First-principles data

## InB4NP4 (R3m)
r2SCANh results
computed band gap: 1.22 eV

## SrMgS2O8 (P-3m1)
HSE06 results
volume per atom: 13.3 A^3/atom

## FeMn2CoAl2 (I4/mmm)
HSEsol results
volume per atom: 13.4 A^3/atom

## OF2 (I41/amd)
r2SCAN+D3(BJ) results
remark: doubtful: two programs disagree under rVV10
volume per atom: 16.5 A^3/atom

## BiTe2 (P-1)
HSE06+D3(BJ) results
computed band gap: 0.00 eV

## CaAu2As2 (I4/mmm)
GGA-PBEsol results
min. optical phonon freq. at Γ (imag. as negative): 41.07 cm-1

## S (Cmme), at 2 GPa
rVV10 results
volume per atom: 22.4 A^3/atom
observed: S (Fddd) at ambient pressure: volume = 25.76 Å³/atom (298 K, diffraction)

## Y2CrN (R-3m), +3% biaxial strain in the (0001) plane, other dimensions held
GGA-PBEsol results
min. optical phonon freq. at Γ (imag. as negative): 98.68 cm-1

## Hf2TaNbSiGe (C2/c)
r²SCAN results
average distance from Ge to its 9 nearest neighbors: 2.772 angstrom
average distance from Si to its 9 nearest neighbors: 2.764 angstrom

## InAl2NAs2 (I-4m2), +2% biaxial strain in the (001) plane
r²SCAN results
min. optical phonon freq. at Γ (imag. as negative): 66.52 cm-1

## Mg2Zn4Sb3As (Cm)
r²SCAN results
electronic DOS in a window of about ±0.4 eV centered on the Fermi energy: 0.117 states/eV per atom

## Hf2TaCu (P4/mmm)
optPBE-vdW results
remark: without LO-TO splitting
ω_max(Γ): 169 cm-1

## La2CdAl7 (P4mm)
PET-OMAD-S (machine-learned potential) results
min. optical phonon freq. at Γ (imag. as negative): 39.05 cm-1

## 1T-PdSe2, ε_[0001] = +1%, uniaxial
OFR2 results
volume per atom: 19.8 A^3/atom
observed: unstrained PdSe2 (Pbca): volume = 21.20 Å³/atom (diffraction)

## ScInSb2S6 (R3m)
optB88-vdW results
m_h* (harmonic average over directions): 0.631 m0

## Ca2La4CoNi3 (Cm), +1% biaxial strain in the (001) plane
r²SCAN results
lattice parameter a: 8.206 angstrom
unit cell dimension b: 7.827 angstrom
unit-cell parameter c: 8.580 angstrom
mass density: 5.404 g/cm^3
mean nearest-neighbour distance: 2.865 angstrom
d_min(Ca–first shell): 3.332 angstrom

## BaZnInSn (R3m)
GGA-PBEsol results
min. optical phonon freq. at Γ (imag. as negative): 53.11 cm-1
e-ph resistivity at 300 K (I ∥ ab): 53.39 μΩ·cm
phonon resistivity ρ_ph parallel to c at T = 300 K: 87.55 μΩ·cm
electron-phonon mass enhancement parameter λ: 0.695
electronic mean free path at T = 300 K: 3.858 nm

## RbSnH (P21/m)
TASK results
CBM effective mass: 0.22 m0

## Ti4CuGaN2 (P-6m2)
GGA-PBEsol results
min. optical phonon freq. at Γ (imag. as negative): 76.27 cm-1
e-ph resistivity at 300 K (I ∥ ab): 43.50 μΩ·cm
phonon resistivity ρ_ph parallel to c at T = 300 K: 72.17 μΩ·cm
electron-phonon mass enhancement parameter λ: 0.549
electronic mean free path at T = 300 K: 3.674 nm

## YAuSe2 (R-3m)
r²SCAN results
heat of formation: -1.33 eV per atom

## BaCaIrAgN (Imma), +0.5% biaxial strain in the (001) plane
PET-OMat-S (machine-learned potential) results
remark: without LO-TO splitting
ω_max(Γ): 791 cm-1

## CdAlAsSe (R3m), in the ZnAlAsSe lattice
HSEsol results
computed min. direct gap: 2.532 eV

## Sr2IrRuFe2Ge4 (C222)
BEEF-vdW results
volume per atom: 19.1 A^3/atom

## SrMgAg2In2 (P-3m1), under +1.5% shear between [1-100] and [0001]
HSE06 results
remark: without LO-TO splitting
ω_max(Γ): 179 cm-1

## WMo2 (Fd-3m), in the WCr2 lattice
r²SCAN results
remark: without LO-TO splitting
ω_max(Γ): 548 cm-1

## YGaF6 (Fm-3m), +2% biaxial strain in the (001) plane, other dimensions held
HSE06+BSE results
electron–hole binding energy of the lowest direct excitonic state: 2.294 eV
first bright exciton energy E_X: 6.864 eV
n(589 nm) with excitonic effects: 1.487

## V5Al (Cmmm), at 20 GPa
WC results
electronic DOS in a window of about ±0.2 eV centered on the Fermi energy: 0.960 states/eV per atom

## BiSbNb2O8 (Cm)
GGA-PBEsol results
remark: doubtful: the cell and its end members may not have kept one structure
mixing energy relative to BiNbO4 and SbNbO4 in the Cmc21 structure: 6.565 meV atom⁻¹

## MoBr3 (C2/m)
r2SCAN+rVV10 results
average Br-site bond length (2 nearest neighbors): 2.601 angstrom

## KAlO2 (Pna21)
MACE-MPA-0 (machine-learned potential) results
remark: without LO-TO splitting
ω_max(Γ): 875 cm-1

## InAlN2 (P3m1), [0001] axis strained by +1.5%, remaining dimensions unchanged
r²SCAN results
elastic strain energy: 2.853 meV atom⁻¹
uniaxial stress σ (positive in tension): 4.915 GPa

## half-Heusler TaPtGa
r²SCAN results
computed min. direct gap: 1.271 eV